First-principles data

* Cd1 Se1 Te5 Zn5 in Cm, no. 8: PET-MAD-S 1.6 (machine-learned potential) volume 28.6 Å³ per atom
* Au2Ag2Al in I4/mmm, on the lattice of Pd2Ag2Al: r2SCAN+SOC density of states within about 0.2 eV of the Fermi level 0.250 states/eV per atom
* YTi2Ru3 in P4/mmm: DFT (LDA) density of states within about 0.2 eV of the Fermi level 0.350 states/eV per atom
* Ge1 Ta2 V3 in R3̄m, no. 166: DFT-HSE06 density of states within about 0.2 eV of the Fermi level 0.626 states/eV per atom
* Mo3 N8 W1 in P6̄m2, no. 187: r2SCAN+rVV10+SOC energy of formation -0.46 eV per atom
* Re3 Ta1 in P4/nmm, no. 129: SevenNet-0 (machine-learned potential) shear modulus (Hill average) 19.72 GPa, Young's modulus (Hill average) 57.93 GPa, elastic constant C11 316.2 GPa, elastic constant C12 301.3 GPa, elastic constant C13 302.7 GPa, elastic constant C33 320.5 GPa
* Ba2 Pd1 Sr2 in P4/mmm, no. 123: DFT-PBEsol lowest optical phonon at the zone centre (negative if imaginary) 36.18 cm⁻¹, resistivity from phonons at 300 K (in the basal plane) 32.73 μΩ cm, resistivity from phonons at 300 K (along c) 51.74 μΩ cm, electron-phonon coupling constant λ 0.198, electrons' mean free path at 300 K 9.684 nm
* vacancy-ordered double perovskite Cs₂HfCl₆: DFT-r2SCAN volume 32.1 Å³ per atom
* Ni1 Ti2 in I4/mmm, no. 139: DFT-PBEsol resistivity from phonons at 300 K (in the basal plane) 17.35 μΩ cm, resistivity from phonons at 300 K (along c) 21.66 μΩ cm, electron-phonon coupling constant λ 0.341, electrons' mean free path at 300 K 6.267 nm
* Au1 In1 Sn1 in F4̄3m, no. 216: PET-OMat-S (machine-learned potential) shear modulus (Hill average) 14.89 GPa, Young's modulus (Hill average) 40.70 GPa, elastic constant C11 70.51 GPa, elastic constant C12 40.80 GPa, elastic constant C44 14.92 GPa, Poisson's ratio (Hill average) 0.366
* Ge5 S2 Sn1 Te4 in Cm, no. 8, [100] axis strained uniaxially by +2%: DFT-HSE06 computed smallest direct gap 0.696 eV, energy relative to the unstrained cell 1.355 meV/atom, uniaxial stress, positive in tension 0.750 GPa
* Pd1 Y3 Zn2 in P3̄m1, no. 164: DFT-r2SCAN (remark: without LO-TO splitting) top optical phonon 171 cm⁻¹
* Cu4 Pd1 in I4/m, no. 87: HSE12s volume 12.8 Å³ per atom [experiment: Cu4 Pd1 (P42/m): volume = 12.44 Å³/atom (diffraction)]
* FePb in P6/mmm: TM density of states within about 0.2 eV of the Fermi level 0.569 states/eV per atom, spin polarisation near the Fermi level -11.48 %, largest spin moment on one atom 2.428 μB
* Al2 C3 In1 Nb6 in Cm, no. 8: BEEF-vdW energy of formation -0.51 eV per atom
* PtRu in R-3m, on the lattice of PtCu: DFT-r2SCAN resistivity times mean free path, ρλ (in the basal plane) 4.085 10⁻¹⁶ Ω m², resistivity times mean free path, ρλ (along c) 3.716 10⁻¹⁶ Ω m²
* Al5 Pt1 Ti1 in P4/mmm, no. 123: SG4 density of states within about 0.2 eV of the Fermi level 0.488 states/eV per atom
* LaZnSi in P63/mmc: HISS elastic constant C33 130.1 GPa, elastic constant C44 67.53 GPa, Poisson's ratio (Hill average) 0.181, longitudinal speed of sound in a polycrystal 5.494 km/s, transverse speed of sound in a polycrystal 3.428 km/s, elastic Debye temperature 398.3 K
* Al1 N3 Sc2 in C2/m, no. 12, +0.75% [010]/[100] shear strain: PET-MAD-S 1.6 (machine-learned potential) lowest optical phonon at the zone centre (negative if imaginary) 106.7 cm⁻¹
* C1 K3 N4 Na1 Si1 in Cm, no. 8: DFT-r2SCAN (remark: doubtful: the cell and its end members may not have kept one structure) energy of mixing from K4SiCN4 and Na4SiCN4 in the C2/m structure 20.74 meV/atom
* half-Heusler TiPtGe, [111] axis strained uniaxially by -1%: DFT-PBEsol volume 17.2 Å³ per atom
* C1 Hf3 N3 Nb1 in P4/mmm, no. 123: DFT-PBEsol computed band gap 0.00 eV
* Cu2 Ge2 Sm1 in I4/mmm, no. 139: DFT-HSE06 (remark: not the ground state) volume 18.2 Å³ per atom
* MgFe2O3 in Immm: DFT (LDA) net moment 1.33 μB per atom